| compound | space group | system | experimental value | theory | remark | largest local magnetic moment (spin contribution) [μ_B] |
|---|---|---|---|---|---|---|
| Cs2MnCl6 | Fm-3m | - | - | vdW-DF2 | - | 2.780 |
| Cs2PuO2Cl4 | C2/m | (001) surface, 17.7 Å film | - | r²SCAN | - | 2.254 |
| Cu2CdSnTe4 | I-42m | Mo substituting for Cd, 1 in 4 | - | HSE | - | 1.820 |
| Ba2MgAs2 | Ibam | C_As, site fraction 1/12 | - | HISS | doubtful: differences from other cells or methods may come from unequal k-meshes, smearings or other settings | 0.589 |
| Mg2VI6 | P-31m | sheet, number of layers: 1 | - | r2SCAN+D3(BJ) | - | 2.785 |
| Na2CrF4(010) surface | P21/c | 18.7 Å thick film | - | SCAN+rVV10 | - | 3.723 |
| ZnO | - | Mo_Zn, site fraction 1/18 | - | GGA-PBEsol | doubtful: the result may have an error that comes from the set-up or the analysis | 1.117 |
| CsNiF3 | R3m | - | CsNiF3 (P63/mmc): ordered moment = 2.26 μB (for Ni, neutron diffraction) | LDA+U | - | 1.744 |
| Mn3Se4Te2 | P3m1 | neutral V_Se (site 1 of 4), 36-atom supercell | - | HSE | - | 4.100 |
| VRu4Ge3(100) surface | I4/mmm | 10.6 Å thick film | - | GGA-PBEsol | - | 0.137 |
| Nb4Mo3Cr(110) surface | P4/mmm | 6.7 Å thick film | - | SOGGA | - | 1.511 |
| NdOBr | P4/nmm | - | - | r2SCAN+D3(BJ) | doubtful: the cells may be in different spin or electronic states, so their differences needn't come from the stated change | 2.727 |
| Y2Fe3Si | P63/mmc | (10-10) surface, 13.2 Å film | - | r²SCAN | doubtful: the result may have an error that comes from the set-up or the analysis | 2.860 |
| orthorhombic YAlO3 | - | W_Al, site fraction 1/8 | - | GGA-PBEsol | doubtful: differences from other cells or methods may come from unequal k-meshes, smearings or other settings | 1.393 |
| InCrBF6 | P1 | - | - | optB86b-vdW | - | 3.640 |
| Al2MnWO8 | Cmmm | (010) surface, 9.7 Å film | - | GGA-PBEsol | - | 2.513 |